First-principles data

In the lab, PuBi (Fm-3m) shows an ordered moment of 0.5 μB (for Pu). With r²SCAN, we obtain for NaCl-type PuBi a near-Fermi-level density of states (DOS, window half-width ≈ 0.4 eV) of 1.820 states/eV per atom, a spin polarization P close to the Fermi level of 92.25 % and a largest atomic spin magnetic moment of 5.127 μB.